rhombohedral ordered Mg0.8Zn0.2S in R3m, with the lattice vectors of Mg4ZnSe5; DFT-PBEsol; bulk modulus 31 GPa
monoclinic F2H18N2Pb6Pd in C2/m; DFT-HSE06; computed smallest direct gap 2.255 eV
TaNi6Si in P4/mmm; DFT-PBEsol; formation energy -0.44 eV/atom
orthorhombic CoSiZr in Pnma, +3% equibiaxial strain in (100); DFT-HSE06; volume 15.1 Å³/atom
RhAl5Ir3 in Imm2; MACE-MPA-0 (machine-learned potential); shear modulus (Hill average) 62.92 GPa; Young's modulus (Hill average) 169.8 GPa; Poisson's ratio (Hill average) 0.349; longitudinal speed of sound in a polycrystal 5.064 km/s; transverse speed of sound in a polycrystal 2.437 km/s; elastic Debye temperature 337.0 K
Sr3ZnO4 in Amm2; DFT-PBEsol (remark: doubtful: two programs disagree under PBEsol); volume 19.1 Å³/atom
trigonal CoPt in P-3m1, +0.5% equibiaxial strain in (0001); DFT-PBEsol; volume 13.1 Å³/atom [lab value: unstrained CoPt (P4/mmm): volume = 13.34 Å³/atom (diffraction)]
Hf4Nb4Mo in I4/mmm, +2.4% uniaxial strain along [100]; DFT-r2SCAN; volume 19.6 Å³/atom